In experiments on unstrained Si (Fd-3m), the volume is 20.02 Å³/atom (diffraction).
Task: estimate the PET-OMat-S (machine-learned potential) result for open-framework Si (Si24) (+0.8% axial strain in the [001] direction).
Answer: volume per atom 22.1 Å³ per atom

Task: estimate the MACE-MPA-0+D3(BJ) (machine-learned potential) result for CuLu3GeS7 [#173] (under 2.5 GPa).
Answer: volume per atom 18.4 Å³ per atom

In experiments on unstrained Ba2OTe (P4/nmm), the volume is 31.49 Å³/atom (200 K, diffraction).
Q: What does MACE-MPA-0+D3(BJ) (machine-learned potential) give for Ba2OTe [P4/nmm] (-3% biaxial strain in the (001) plane)?
A: The volume per atom is 30.4 Å³ per atom.

Q: What does GFN1-xTB (tight binding) give for ordered GaP0.8As0.2 [#166]?
A: The volume per atom is 18.8 Å³ per atom.

Q: What does PBEsol give for ZrIr2Si2 [I4/mmm]?
A: The volume per atom is 15.3 Å³ per atom.

Q: What does PBEsol give for strontium gallium phosphide (SrGa2P2) [#194]?
A: The volume per atom is 21.9 Å³ per atom.

Experimentally, ZrO2 (Fm-3m) has a volume of 10.99 Å³/atom (diffraction).
Q: What does r2SCAN-L give for c-ZrO2?
A: The volume per atom is 11.0 Å³ per atom.

Q: What does MACE-MPA-0 (machine-learned potential) give for CaLa2RhO6 [R-3]?
A: The volume per atom is 14.0 Å³ per atom.

Q: What does r2SCAN+D3(BJ) give for Mo3S4Te2 [P3m1] (-3% biaxial strain in the (0001) plane)?
A: The volume per atom is 19.7 Å³ per atom.

Task: estimate the PBEsol result for InSc2B2N5 [#160] (under 1.5 GPa).
Answer: volume per atom 11.3 Å³ per atom

Experimentally, unstrained ZrMo2O8 (C2/c) has a volume of 13.00 Å³/atom (diffraction).
Q: What does rev-vdW-DF2 give for zirconium molybdenum oxide (ZrMo2O8) [#12] (-1.6% axial strain in the [001] direction)?
A: The volume per atom is 14.8 Å³ per atom.

Q: What does r2SCAN+rVV10 give for V6MnCo [Cmmm] (P4/mmm order)?
A: The volume per atom is 12.1 Å³ per atom.

Q: What does GAM give for Cu6SbSn [#187]?
A: The volume per atom is 14.9 Å³ per atom.

Q: What does rev-vdW-DF2 give for CaPb2B6O12 [#148] (-0.75% (0001) biaxial strain)?
A: The volume per atom is 11.7 Å³ per atom.

Q: What does r²SCAN give for the Ta-Cr compound Ta5Cr3 [#123]?
A: The volume per atom is 15.5 Å³ per atom.

Q: What does r²SCAN give for yttrium gallium fluoride (YGaF6) [#225]?
A: The volume per atom is 16.7 Å³ per atom.

Q: What does PET-OMAD-S (machine-learned potential) give for the Hf-Rh-Pb compound Hf6RhPb2 [#189] (+2% axial strain in the [0001] direction)?
A: The volume per atom is 21.2 Å³ per atom.

Q: What does HSE12 give for ordered NbW0.5Mo0.5Co4 [#156] (remark: doubtful: a missing or small moment may come from starting with too little spin, or none)?
A: The volume per atom is 12.0 Å³ per atom.

Q: What does HSE06 give for the Ta-Pd-Cu compound TaPd2Cu [#139]?
A: The volume per atom is 14.5 Å³ per atom.

Task: estimate the PET-OMAD-S (machine-learned potential) result for ordered Hg0.75Zn0.25Se0.5Te0.5 [#25].
Answer: volume per atom 29.9 Å³ per atom

Task: estimate the MACE-MPA-0 (machine-learned potential) result for CaGaF5 [Immm].
Answer: volume per atom 15.0 Å³ per atom

Task: estimate the GAM result for the Ta-V-W compound Ta4VW [#99].
Answer: volume per atom 17.1 Å³ per atom

Q: What does PBEsol give for BaTiH4 [R-3m]?
A: The volume per atom is 11.2 Å³ per atom.

Task: estimate the EAM (force field) result for the Pt-Cu-Al compound PtCu2Al [#123] (remark: doubtful: it relaxed to a cell whose proportions differ from the given one's by over 8%).
Answer: volume per atom 13.2 Å³ per atom